Formula  Space group  System  Method  Remark  Result  expt.
Co2HfPt2  I4/mmm  -  DFT-PBEsol  -  crystallographic density Dx 15.02 g/cc; mean distance to the closest neighbouring atom 2.544 angstrom; unit-cell parameter a 3.422 angstrom; cell length c 12.97 angstrom; mean Pt-site bond distance (CN = 5) 2.582 angstrom  -
Cu2NF  P-4m2  under biaxial strain of -1.6% in the (001) plane  DFT-PBE  -  unit-cell parameter a 2.894 angstrom; cell length c 5.668 angstrom; crystallographic density Dx 5.600 g/cc; mean distance to the closest neighbouring atom 1.955 angstrom; d_min(Cu–first shell) 1.879 angstrom; longest Cu bond length in the first coordination shell 1.879 angstrom  -
lanthanum copper oxysulfide (LaCuOS)  P4/nmm  under biaxial strain of +1% in the (001) plane  DFT-PBEsol  -  computed energy band gap 1.54 eV  unstrained LaCuOS (tetragonal layered LaCuOS-type, P4/nmm): band gap = 3.14 eV (powder, optical absorption edge)
Sm2YCdZn4  R-3m  -  PET-OMat-S (machine-learned potential)  without LO-TO splitting  highest-frequency Γ mode without LO–TO splitting 158 cm⁻¹  -